compound  space group  system  theory  atomic volume [Å³ per atom]  experimental value
stishovite (silicon dioxide)  -  -  PET-OMat-S (machine-learned potential)  8  volume 7.75 Å³/atom (diffraction)
AgSrAsS<sub>3</sub>  Cc  -  PBE  25  -
ordered Ta<sub>0.5</sub>Nb<sub>0.5</sub>As<sub>0.25</sub>P<sub>0.75</sub>  C2  uniaxial strain ε = +1% along [100]  PBE  16  -
SnO<sub>2</sub> (stannic oxide)  I4/m  uniaxial strain ε = -0.8% along [001]  PBE  16  unstrained SnO2 (P42/mnm): volume 11.92 Å³/atom (diffraction)
ordered CdS<sub>0.25</sub>Se<sub>0.5</sub>Te<sub>0.25</sub>  Pmm2  uniaxial strain ε = +1% along [010]  PBEsol  29  -
tetragonal perovskite barium titanium oxide  -  under biaxial strain of +1% in the (110) plane  rigid-ion Morse (force field)  13  unstrained BaTiO3 (P4mm): volume 12.85 Å³/atom (diffraction)
BVC<sub>2</sub>  P3m1  -  PET-OMat-S (machine-learned potential)  9  -
LiNi<sub>3</sub>Cu<sub>3</sub>Sn  Amm2  -  PBEsol  12  -
Ni<sub>3</sub>AgIn<sub>6</sub>  P3m1  under biaxial strain of -3.6% in the (11-20) plane  PET-MAD-S 1.6 (machine-learned potential)  18  -
ordered In<sub>0.8</sub>Al<sub>0.2</sub>Sb  Cm  -  PET-OMat-S (machine-learned potential)  35  -
Ga<sub>2</sub>NAs  R3m  -  MACE-MPA-0 (machine-learned potential)  17  -
GaAl2B3N6  Cm  -  SevenNet-0+D3(BJ) (machine-learned potential)  8  -